Simulation summary

* TaRh2Al in P4/mmm: HSE06 volume per atom 14 A^3/atom
* orthorhombic Cu2GeSe3, biaxial ε∥ = +1%, (001) plane: HSE06 volume per atom 22 A^3/atom; vs measured: unstrained Cu2GeSe3 (Cc): volume = 21.48 Å³/atom (293 K, diffraction)
* In2CuPSe2 in I-4m2, under 8 GPa: r2SCAN volume per atom 23 A^3/atom
* CsCl-type BaTe, under 3 GPa: r2SCAN+D3(BJ) volume per atom 35 A^3/atom; vs measured: BaTe (Fm-3m) at ambient pressure: volume = 42.62 Å³/atom (diffraction)
* SnNi in P6_3/mmc, -0.75% uniaxial deformation along [0001]: HSE06 volume per atom 17 A^3/atom; vs measured: unstrained SnNi (P63/mmc): volume = 18.18 Å³/atom (diffraction)
* Si3P4 in P6_3/m: r2SCAN volume per atom 21 A^3/atom
* Ta4Pt3 in P6/mmm: optB86b-vdW volume per atom 17 A^3/atom
* CaAs3 in C2/m: HSE06 volume per atom 23 A^3/atom; vs measured: CaAs3 (P-1): volume = 22.86 Å³/atom (diffraction)